## CaClI [C2/m], uniaxial strain ε = +3% along [001]
PBEsol+D3 results
remark: without LO-TO splitting
highest Γ-point phonon frequency: 244 cm⁻¹

## CsInTe₂ [C2]
r²SCAN results
remark: without LO-TO splitting
highest Γ-point phonon frequency: 198 cm⁻¹

## BaZrF₆ [Fm-3m]
r²SCAN results
remark: without LO-TO splitting
highest Γ-point phonon frequency: 609 cm⁻¹

## ZrAuCd₄ [P6/mmm]
r²SCAN results
remark: without LO-TO splitting
highest Γ-point phonon frequency: 168 cm⁻¹

## red ZnP₂, under biaxial strain of +3% in the (001) plane
GGA-PBEsol results
remark: without LO-TO splitting
highest Γ-point phonon frequency: 461 cm⁻¹

## SrLiSb [P-6m2]
r²SCAN results
remark: without LO-TO splitting
highest Γ-point phonon frequency: 382 cm⁻¹

## Rh₄NiPtAl₆ [I4/mmm]
PET-OMat-S (machine-learned potential) results
remark: without LO-TO splitting
highest Γ-point phonon frequency: 358 cm⁻¹

## foordite (SnNb₂O₆), uniaxial strain ε = -3.6% along [100]
GGA-PBEsol results
remark: without LO-TO splitting
highest Γ-point phonon frequency: 877 cm⁻¹

## alpha-quartz GeO₂, under biaxial strain of +1.5% in the (0001) plane
PET-OMAD-S (machine-learned potential) results
remark: without LO-TO splitting
highest Γ-point phonon frequency: 901 cm⁻¹
measured: unstrained GeO2 (P3121): highest zone-centre phonon 960 cm⁻¹ (Raman)

## Ag₅Pt [Pmmm]
EAM (force field) results
remark: without LO-TO splitting
highest Γ-point phonon frequency: 185 cm⁻¹

## In₂GaAuO₆ [P-1]
GGA-PBEsol results
remark: without LO-TO splitting
highest Γ-point phonon frequency: 665 cm⁻¹

## Y₈Si₅C [I-4], under biaxial strain of -1.2% in the (001) plane
r²SCAN results
remark: without LO-TO splitting
highest Γ-point phonon frequency: 376 cm⁻¹

## Mo₂RuIr₅Al₄ [I4/mmm], uniaxial strain ε = -1.6% along [100]
r²SCAN results
remark: without LO-TO splitting
highest Γ-point phonon frequency: 398 cm⁻¹

## TiMoSSe₃ [P3m1]
GFN1-xTB (tight binding) results
remark: doubtful: it relaxed to a cell whose proportions differ from the given one's by over 8%; without LO-TO splitting
highest Γ-point phonon frequency: 313 cm⁻¹

## In₂Ga₃As₂Sb₃ [R3m]
SevenNet-0 (machine-learned potential) results
remark: without LO-TO splitting
highest Γ-point phonon frequency: 197 cm⁻¹

## Co2Al2Si [P-3m1], +1% uniaxial strain along [0001]
MACE-MPA-0 (machine-learned potential) results
remark: without LO-TO splitting
highest Γ-point phonon frequency: 344 cm⁻¹

## Zn₅S₂SeTe₂ [Cm], under biaxial strain of +1% in the (001) plane
HSE results
remark: without LO-TO splitting
highest Γ-point phonon frequency: 302 cm⁻¹

## RbLi₂As [R-3m]
DFT-LDA results
remark: without LO-TO splitting
highest Γ-point phonon frequency: 444 cm⁻¹

## c-Zr3N4 [I-43d]
HSE results
remark: without LO-TO splitting
highest Γ-point phonon frequency: 687 cm⁻¹

## MgSc₂B₆ [P6/mmm]
HSE results
remark: without LO-TO splitting
highest Γ-point phonon frequency: 848 cm⁻¹

## TiW2C2 [Immm]
GGA-PBEsol results
remark: without LO-TO splitting
highest Γ-point phonon frequency: 716 cm⁻¹

## Ni₄SnSiO₈ [F-43m]
rigid-ion Morse (force field) results
remark: without LO-TO splitting
highest Γ-point phonon frequency: 917 cm⁻¹

## HfSnSe₄ [P2/m], at the lattice parameters of HfTiSe₄
r²SCAN+D3(BJ) results
remark: without LO-TO splitting
highest Γ-point phonon frequency: 257 cm⁻¹

## Ga₃AlN₂As₂ [R3m], at the lattice parameters of Ga₃AlN₂P₂
PET-OMat-S (machine-learned potential) results
remark: without LO-TO splitting
highest Γ-point phonon frequency: 702 cm⁻¹

## ScTiZn [P4/nmm]
GGA-PBEsol results
remark: without LO-TO splitting
highest Γ-point phonon frequency: 290 cm⁻¹

## RhCu₂Ga [P4/mmm], uniaxial strain ε = +2% along [110]
SevenNet-0 (machine-learned potential) results
remark: without LO-TO splitting
highest Γ-point phonon frequency: 222 cm⁻¹

## TiHfC₂ [R-3m]
r²SCAN results
remark: without LO-TO splitting
highest Γ-point phonon frequency: 716 cm⁻¹

## BaSeSO₆ [R3], under biaxial strain of +0.8% in the (0001) plane
r²SCAN+D3(BJ) results
remark: without LO-TO splitting
highest Γ-point phonon frequency: 1253 cm⁻¹

## InAlSe₃ [C2/m]
SevenNet-l3i5+D3(BJ) (machine-learned potential) results
remark: without LO-TO splitting
highest Γ-point phonon frequency: 383 cm⁻¹

## MgCd₂S₂Te [P3m1]
r²SCAN results
remark: without LO-TO splitting
highest Γ-point phonon frequency: 303 cm⁻¹

## LaSb₂O₄I [P4/mmm]
AM05 results
remark: without LO-TO splitting
highest Γ-point phonon frequency: 494 cm⁻¹

## Au₂BrI [P-42₁m], uniaxial strain ε = +0.5% along [110]
rVV10 results
remark: without LO-TO splitting
highest Γ-point phonon frequency: 213 cm⁻¹